DFT results

r2SCAN meta-GGA run on BAlN2 (space group Pca21) finished: cell volume per atom = 7.9 Å3/atom
r2SCAN meta-GGA run on La3Y2GaO9 (space group P3m1) finished: cell volume per atom = 14.4 Å3/atom
HSE06 hybrid DFT run on Y2Cu2Te (space group P-6m2) finished: cell volume per atom = 23.3 Å3/atom
rVV10 run on C6H18B3Cl6N3Pb3 (space group R3c) finished: cell volume per atom = 14.0 Å3/atom
r2SCAN meta-GGA run on Hg3SSe2 (space group P3m1), +1% [0001] uniaxial strain finished: cell volume per atom = 28.6 Å3/atom
DFT (PBEsol) run on Ir3CuAl4 (space group P4/mmm) finished: cell volume per atom = 13.2 Å3/atom
rVV10 run on TaTe2 (tantalum ditelluride) (space group R3m), at p = 6 GPa finished: cell volume per atom = 25.2 Å3/atom; vs measured: TaTe2 (C2/m) at ambient pressure: volume = 26.32 Å³/atom (diffraction)
rVV10 run on InAlTeS2 (space group Cm) finished: cell volume per atom = 26.6 Å3/atom
HSE12s run on Nb7Cr (space group I4/mmm) finished: cell volume per atom = 17.0 Å3/atom
r2SCAN meta-GGA run on MgHCl (space group P63/mmc), under biaxial strain of +0.75% in the (11-20) plane finished: cell volume per atom = 19.7 Å3/atom
r2SCAN meta-GGA run on V3Cr2Al (space group P4/mmm) finished: cell volume per atom = 12.9 Å3/atom
PET-OMat-S+D3(BJ) (machine-learned potential) run on HgCl2 (mercuric chloride) (space group Pnma) finished: cell volume per atom = 27.8 Å3/atom; vs measured: volume = 27.37 Å³/atom (diffraction)
DFT (PBEsol) run on La4CoAg2 (space group C2/m) finished: cell volume per atom = 26.6 Å3/atom
DFT (PBEsol) run on InSc2BSb4 (space group P-4m2) finished: cell volume per atom = 29.3 Å3/atom
DFT (PBEsol) run on Ni2Fe2Co2Pd (space group Pm), Pm order with 42% unlike pairs finished: cell volume per atom = 11.4 Å3/atom
AM05 run on 1:2 ordered perovskite barium magnesium tantalate, at p = 9 GPa finished: cell volume per atom = 12.8 Å3/atom; vs measured: Ba3MgTa2O9 (P-3m1) at ambient pressure: volume = 13.65 Å³/atom (diffraction)
HSE06+D3 run on LiYI4 (space group C2/m) finished: cell volume per atom = 39.3 Å3/atom
PET-MAD-S 1.6 (machine-learned potential) run on Ga5AlN3As3 (space group P3m1) finished: cell volume per atom = 16.5 Å3/atom
PET-OMat-S (machine-learned potential) run on Nb4ReMo (space group Cmmm), at 3 GPa finished: cell volume per atom = 17.0 Å3/atom
MACE-MPA-0 (machine-learned potential) run on Mg4La2NdAg4 (space group Immm) finished: cell volume per atom = 25.0 Å3/atom
r2SCAN meta-GGA run on Ag2CoSiTe4 (space group I-42m), under biaxial strain of +1.6% in the (001) plane finished: cell volume per atom = 29.6 Å3/atom
DFT (PBEsol) run on Na2BeGeP2 (space group P3m1) finished: cell volume per atom = 19.3 Å3/atom
DFT (PBEsol) run on CuNiO2 (space group I4122), under biaxial strain of +2% in the (100) plane finished: cell volume per atom = 10.2 Å3/atom
DFT (PBEsol) run on Ru2PdNiSiGe3 (space group P1), P1 order with 17% unlike pairs finished: cell volume per atom = 14.2 Å3/atom